DFT results

We ran TASK on Cl<sub>2</sub>Cu<sub>2</sub>O<sub>5</sub>Te<sub>2</sub> (space group P-4, no. 81) (remark: not the ground state) and found that its largest spin moment on one atom is 0.632 μB. When it is measured, the ordered moment is 0.67 μB (single crystal, for Cu, 1.5 K, single-crystal neutron diffraction).
When the (110) surface of beta-Co2As2O7 (space group C2/m) (9.9 Å film) is calculated with r²SCAN+rVV10, the largest spin moment on one atom is 2.664 μB.
We ran SCAN+rVV10 on KVS2O8 (space group R-3) and found that its largest spin moment on one atom is 1.859 μB.
We ran HSE06 on the (100) surface of Sc4Ru3Fe (space group I4/mmm) (4.5 Å film) and found that its largest spin moment on one atom is 3.213 μB.
When GeO<sub>4</sub>U (001) (space group I4<sub>1</sub>/a, no. 88) (film thickness 11.0 Å) is calculated with MS-B86bl, the largest spin moment on one atom is 2.058 μB.
When CsF<sub>6</sub>Re (11-20) (space group R-3, no. 148) (film thickness 8.0 Å) is calculated with HISS, the largest spin moment on one atom is 1.153 μB.
When Ga substituting for Ti in Ba3HfTi2O9 (space group P-3m1) (1 in 6) is calculated with PBEsol, the largest spin moment on one atom is 0.049 μB.
We ran r2SCAN on Re<sub>Sc</sub> in thortveitite (scandium disilicate) (space group C2/m, no. 12) (substitution level 1/8) (remark: doubtful: two programs disagree under PBEsol) and found that its largest spin moment on one atom is 1.262 μB.